Simulation summary

With r2SCANh, we obtain for wurtzite CdSe [P63mc] (remark: of the electrons alone, at long wavelengths) a refractive index of 2.45 and a birefringence of 0.0178. In experiments on it, the refractive index is 2.45 and the size of the birefringence is 0.019 (wurtzite, single crystal).
Calculations on PrNi₅ intermetallic [P6/mmm, no. 191] with PBE+D3 (remark: 4f moments left out) yield a magnetic moment of 0.24 μB per atom.
Calculations on RuO2 [P42/mnm] with revPBE+D3 (remark: without LO-TO splitting) yield a highest zone-center phonon of 700 cm⁻¹. In experiments on RuO2 (P42/mnm), the highest zone-centre phonon is 716 cm⁻¹ (rutile, single crystal, B2g, highest of Raman-active modes only, Raman scattering).
Calculations on chalcopyrite CuGaSe₂ with PBE+D3 yield a lattice constant a of 5.595 Å and a lattice constant c of 11.104 Å. Measurements on it find a = 5.613, c = 11.022 Å (chalcopyrite, powder XRD).
With revPBE+D3, we obtain for La₃Ni intermetallic [Pnma, no. 62] a volume of 28.0 Å³ per atom.
Calculations on the sodium antimonide NaSb [P2₁/c, no. 14] with DFT-PBEsol yield a volume of 29.1 Å³ per atom. In experiments on it, the volume is 29.80 Å³/atom (diffraction).
With AM05, we obtain for rock-salt CoO [Fm-3m] (remark: the mean of the levels into which its lower symmetry splits it; the same as its TO mode, since it is a metal in this method) a LO phonon at Γ of 355 cm⁻¹. Experimentally, it has a zone-centre LO phonon of 542 cm⁻¹ (NaCl structure).
Calculations on rutile CrO₂ [P4₂/mnm, no. 136] with r2SCAN+D4 yield a lattice constant a of 4.390 Å and a lattice constant c of 2.907 Å. In the lab, it shows a = 4.41 Å.
With r2SCANh, we obtain for xenotime HoPO₄ an isotropic shear modulus of 71.7 GPa, an isotropic Young's modulus of 187 GPa, an isotropic Poisson's ratio of 0.307, an elastic constant C11 of 305 GPa, an elastic constant C12 of 33.1 GPa and an elastic constant C13 of 106 GPa. Experiment gives HoPO4 (I41/amd) a Young's modulus of 170 GPa (polycrystal, 98% dense) and a Poisson's ratio of 0.299 (polycrystal, 98% dense).
Calculations on kyawthuite (BiSbO₄) with HSEsol yield a lattice constant a of 11.939 Å, a lattice constant b of 4.870 Å, a lattice constant c of 5.449 Å and a cell angle β of 105.01 degrees. Experiment gives it b = 4.878 Å (single crystal, single-crystal XRD, on the paper's own axes).
Calculations on chalcopyrite MgSiP₂ [I4̄2d, no. 122] (structure from r2SCAN relaxation) with QSGW with the vertex yield a calculated least direct gap of 2.38 eV. Experimentally, it has a band gap of 2.03 eV (chalcopyrite, 298 K, pseudodirect, E perpendicular to c, photoconductivity).
Calculations on BGO (Bi₄Ge₃O₁₂) with HSEsol yield an isotropic shear modulus of 47.2 GPa, an isotropic Young's modulus of 111 GPa, an isotropic Poisson's ratio of 0.180, an elastic constant C11 of 124 GPa, an elastic constant C12 of 25.3 GPa and an elastic constant C13 of 25.3 GPa. In experiments on it, the C11 is 115.8 GPa (single crystal, 298 K) and the C12 is 27 GPa (single crystal, 298 K).
With HSEsol, we obtain for Cl1 Fe1 O1 [Pmmn, no. 59] an isotropic shear modulus of 16.8 GPa, an isotropic Young's modulus of 41.4 GPa, an isotropic Poisson's ratio of 0.233, an elastic constant C11 of 152 GPa, an elastic constant C12 of 51.1 GPa and an elastic constant C13 of 2.4 GPa.
With DFT (LDA), we obtain for Cs2CuNbSe4 [Fddd] a calculated least direct gap of 2.05 eV.
With revPBE+D3, we obtain for CdCl2-type CoCl₂ [R3̄m, no. 166] (remark: D3 may have made this false) a lattice constant a of 3.498 Å and a lattice constant c of 16.962 Å. Experiment gives it a = 3.54 Å (CdCl2 type).
With DFT-PBE, we obtain for EuCdGeSe4 [Ama2] (remark: in its own antiferromagnetic order) a magnetic moment of 0.00 μB per atom.
With r2SCAN+D4, we obtain for the cesium tin iodide Cs₂SnI₆ [Fm3̄m, no. 225] a lattice constant a of 11.730 Å. In experiments on Cs2SnI6 (Fm-3m), a = 11.534 Å (10 K, time-of-flight neutron powder diffraction).
Calculations on HoAu₂ intermetallic [I4/mmm, no. 139] with PBE0 yield a volume of 20.5 Å³ per atom. In the lab, it shows a volume of 20.15 Å³/atom (diffraction).
Calculations on rhombohedral TiF₃ with OFR2 yield a volume of 13.4 Å³ per atom. As measured, TiF3 (R-3c) has a volume of 14.53 Å³/atom (diffraction).
With r2SCAN0, we obtain for delafossite CoPdO2 [R-3m] an isotropic shear modulus of 107 GPa, an isotropic Young's modulus of 280 GPa, an isotropic Poisson's ratio of 0.311, an elastic constant C11 of 378 GPa, an elastic constant C12 of 149 GPa and an elastic constant C13 of 136 GPa.
Calculations on ordered Ba₀.₅Sr₀.₅TiO₃ [Fm3̄m, no. 225] with HSE06+D3 yield a lattice constant a of 7.806 Å.
Calculations on PdPb₂ intermetallic [I4/mcm, no. 140] with vdW-DF-cx yield a longitudinal speed of sound of 2.95 km/s, a transverse speed of sound of 1.32 km/s and a Debye temperature of 155 K. Experimentally, it has a Debye temperature of 152 K (calorimetric, low-temperature specific heat).
With r2SCANh, we obtain for zircon-type ScPO₄ a highest phonon at Γ with LO-TO splitting of 1224 cm⁻¹.
With B3LYP, we obtain for cubic Cs₂AgInCl₆ (at the r2SCAN+rVV10 geometry) a calculated band gap of 2.59 eV.
Calculations on MgCr2O4 [Fd-3m] with MS2 yield a spin moment of Cr of 2.37 μB. Experiment gives it an ordered moment of 2.63 μB (for Cr, 4.2 K).
With BLYP, we obtain for hexagonal close-packed Zr a longitudinal speed of sound of 4.54 km/s, a transverse speed of sound of 2.20 km/s and a Debye temperature of 253 K. Measurements on it find a longitudinal speed of sound of 4650 m/s (hexagonal, 298 K), a transverse speed of sound of 2.36 km/s and a Debye temperature of 291 K (compiled low-temperature limit).
Calculations on ottemannite Sn2S3 [Pnma] with optB88-vdW yield a volume of 24.2 Å³ per atom. When it is measured, the volume is 23.34 Å³/atom (diffraction).
With optB88-vdW, we obtain for PtS [P42/mmc] a lattice constant a of 3.519 Å and a lattice constant c of 6.172 Å. Experimentally, it has a = 3.47, c = 6.1 Å (cooperite).
Calculations on 1T-TiSe2 [P-3m1] with r2SCAN+rVV10 (remark: the same as without the splitting, since it is a metal in r²SCAN+rVV10) yield a highest phonon at Γ with LO-TO splitting of 302 cm⁻¹.
Calculations on PbBiO2Cl [Cmcm] with r2SCAN+rVV10 yield a cohesive energy of 4.03 eV per atom.
Calculations on antifluorite Li2Se [Fm-3m] with MACE-MPA-0 (a learned potential that was trained on PBE), at its own relaxed structure and not DFT's yield a formation energy of -1.27 eV per atom. Experiment gives it a formation enthalpy of -1.471 eV/atom (298.15 K, bomb calorimetry).
Calculations on Cr2O3 [R-3c] with hybrid DFT (HSE06) yield a highest phonon at Γ with LO-TO splitting of 754 cm⁻¹.